First-principles data

Q: What does DFT (LDA) give for Mo2S3Se [P-3m1] (+1% biaxial strain in the (0001) plane)?
A: The direction-averaged hole mass m$_{h}$ (harmonic mean) is 0.737 m_e, the strain energy per atom is 3.173 meV atom⁻¹ and the half-trace of the in-plane stress tensor (compression negative) is 2.760 GPa.

Task: estimate the PET-OMat-S (machine-learned potential) result for ordered Zr$_{0.5}$Ti$_{0.5}$O$_{2}$ [Pmn2$_{1}$] (-1% (001) biaxial strain).
Answer: strain energy per atom 2.105 meV atom⁻¹ and half-trace of the in-plane stress tensor (compression negative) -2.836 GPa

Q: What does rSCAN give for MnP-type PtGe?
A: The electronic DOS in a window of about ±0.4 eV centered on the Fermi energy is 0.265 states/eV per atom.

Task: estimate the DFT-PBEsol result for a nanosheet of Mg$_{2}$SnBr$_{6}$ (strained -0.8% along both in-plane axes).
Answer: electron affinity (EA) 3.4 eV

Q: What does DFT (r2SCAN) give for Li$_{2}$NiTa$_{2}$O$_{7}$ [Cmcm]?
A: The maximum local spin moment is 1.660 μB.

Q: What does DFT-PBEsol give for Hf$_{3}$Al$_{3}$C$_{5}$ [P6$_{3}$/mmc]?
A: The ΔH$_{f}$ is -0.6 eV atom⁻¹.

Task: estimate the r2SCAN+rVV10 result for B2 HfRu [Pm-3m].
Answer: theoretical bandgap energy 0.0 eV

Task: estimate the GFN1-xTB (tight binding) result for Nb2Se3 [P21/m] (-0.5% biaxial strain in the (001) plane).
Answer: atomic volume 18 Å^3/atom
As measured, unstrained Nb2Se3 (P21/m) has a volume of 20.02 Å³/atom (diffraction).